Calculated properties

| Crystal | Symmetry | Case | Theory | Result | experimental value |
|---|---|---|---|---|---|
| NaBaP | P-62m | - | HSE06 | theoretical minimum direct band gap 1.55 eV | - |
| thallium antimony sulfide | R-3m | - | optB86b-vdW | cell volume per atom 25.7 Å^3/atom | TlSbS2 (P-1): volume 26.66 Å³/atom (diffraction) |
| 1T-platinum diselenide | P-3m1 | - | HSE06 | theoretical minimum direct band gap 0.87 eV | - |
| ordered In0.25Ga0.75Te | R3m | - | derived from a calculation of effective masses (r²SCAN on HSE06+D3's structure, without spin-orbit coupling) | contrast in directionality between electrons and holes from r²SCAN 7.8 | - |
| calcium titanate | R3c | - | r2SCAN | ΔE vs. competing phases 10 meV/atom | - |
| chromium(III) selenide | R-3c | - | r²SCAN+rVV10 | net magnetization 1.20 Bohr magnetons per atom | - |
| KTh2V3O12 | Fddd | - | r2SCAN | cell volume per atom 15.0 Å^3/atom | - |
| CsBa3SnBi | R3m | temperature: 600 | PET-OMat, anharmonic (SCPH), on a structure that the potential relaxed and DFT didn't | lowest static phonon frequency in the supercell at 600 K (SCPH, machine-learned potential) 15 cm-1; static ω of the softest cell-doubling phonon (T = 600 K, SCPH, ML potential) 18 cm-1; static SCPH frequency of the lowest zone-center optical mode at 600 K using an MLIP 32 cm-1; static frequency of the lowest Γ-point optical phonon, if polar, at 600 K from SCPH with a machine-learned potential 32 cm-1; anharmonicity measure σ including zero-point motion at 600 K from SCPH with a machine-learned potential 0.42; mean atomic volume at 600 K by SCPH with a machine-learned force field (MLFF) 55.65 Å^3/atom | - |
| Tl2CuTaSe4 | Fddd | - | PBE | theoretical VBM–CBM gap 1.24 eV | - |
| NaMoO3F | Pnma | - | HSE06 | ΔHf -2.21 eV per atom | - |
| LiGaGeSe4 | I-4 | - | r²SCAN, static, by perturbation theory | powder-averaged static SHG coefficient 26.98 pm/V; largest static nonlinear optical coefficient d for parallel polarisations 36.86 pm/V | - |
| TlIn3I3Br | Pm | - | r²SCAN+rVV10 | maximum eigenvalue of the hole effective-mass tensor 1.36 m0; vertical energy spacing from the valence band edge to the next band below 0.67 eV; smallest vertical gap to the next band up among states near the conduction band edge 0.86 eV; closest approach in energy of the top valence band to the next lower band around the VBM 0.49 eV | - |
| D022 TaPd3 | - | - | anisotropic Eliashberg theory in r²SCAN | anisotropic Eliashberg Tc (r2SCAN) 0.0 K | - |
| Sr3GeN | Pm-3m | - | r2SCAN | ρ_calc 4.25 g/cm³; ΔE vs. competing phases 53 meV/atom; cohesive energy of the solid 3.46 eV per atom; DOS at the Fermi level 0.79 per eV per atom | - |
| ThBC | Cmcm | - | r²SCAN+rVV10 | ρ_calc 9.68 g/cm³; ΔE vs. competing phases 46 meV/atom; cohesive energy of the solid 7.33 eV per atom; DOS at the Fermi level 0.56 per eV per atom | ThBC (P4122): density 9.47 g/cm³ (from unit cell) |
| RaCeN2 | P63/mmc | - | r2SCAN | ΔHf -1.12 eV per atom | - |